Computed values

crystal; space group; case; experimental value; method; result
titanous chloride (TiCl3); C2/c, No. 15; -; volume = 23.45 Å³/atom (diffraction); rVV10; volume 23 Å³ per atom
K2Ni3S4; Fddd; (010) surface, 5.0 Å film; -; EV93; electron affinity χ 3.1 eV